| Crystal | Symmetry | Method | Computed bandgap [eV] | measured |
|---|---|---|---|---|
| orthorhombic TlInCl2 | Amm2 | DD-RSH-CAM with spin-orbit coupling | 2.11 | - |
| monoclinic ordered AgTe0.5S1.5 | Cc | DD-r2SCANH with spin-orbit coupling | 1.94 | - |
| Ge2TeI2 | P-3m1 | an optimally tuned hybrid with spin-orbit coupling | 1.42 | - |
| tetragonal Rb2PbBr6 | I4/m | r²SCAN | 0.82 | - |
| Lu8Te | P-62m | r2SCAN+rVV10 | 0.00 | - |
| chalcopyrite MnSiP2 | - | HSE | 2.17 | - |
| hexagonal Pt3AgGaGe | P-6m2 | r²SCAN | 0.00 | - |
| YAH (YAlO3) | - | HSE | 5.35 | - |
| tetragonal Li4NH | I41/a | HSE | 3.01 | - |
| Mg(ClO2)2 | Ccce | HSE | 4.29 | - |
| trigonal Tl2Pb2Ge2O7 | P-3m1 | DD-r2SCANH with spin-orbit coupling | 4.26 | - |
| Mn3As2 | P-3m1 | HSE | 0.55 | - |
| tetragonal HgZrV2O8 | I-4 | r²SCAN | 2.24 | - |
| gamma-InSe | R3m | GW (G0W0@r2SCAN) | 1.45 | band gap 1.26 eV (300 K, Photoluminescence) |
| monoclinic PSeCl | P21/c | HSE06+D3 | 2.87 | - |
| 2H-WS2 | P63/mmc | HSE | 1.53 | band gap 1.32 eV (indirect, bulk) |
| rhombohedral Y2MgCBr4 | R-3m | r2SCAN+rVV10 | 1.19 | - |
| tetragonal K2CaH2I2 | I4/mmm | optB86b-vdW | 3.40 | - |
| tetragonal NbSiSb | P4/nmm | HSE | 0.00 | - |
| orthorhombic SnNBr | Pmmn | r2SCAN+rVV10 | 1.66 | - |
| RaHfS3 | P63/mmc | HSE | 0.99 | - |
| hexagonal ScTiN2 | P63/mmc | r²SCAN | 0.00 | - |
| tetragonal AgYS2 | I41md | HSE | 1.88 | - |
| Li5AgAs2 | Pm | HSE | 1.16 | - |
| orthorhombic CsHBr2 | Pnma | HSE | 5.83 | - |
| monoclinic KBaInBr4 | Cc | r2SCAN+rVV10 | 3.42 | - |
| orthorhombic CsPbBi | Imm2 | HSE | 0.67 | - |
| ZrZnInAl | P4/mmm | r²SCAN | 0.00 | - |
| hexagonal LiCaSi | P-6m2 | r2SCAN+rVV10 | 0.00 | - |
| rhombohedral MgGaCl3 | R3m | G0W0 with spin-orbit coupling | 6.54 | - |
| In6PbTe2 | I4mm | r²SCAN | 0.00 | - |
| langbeinite-type Rb2Mg2Cr3O12 | - | r2SCAN+rVV10 | 3.09 | - |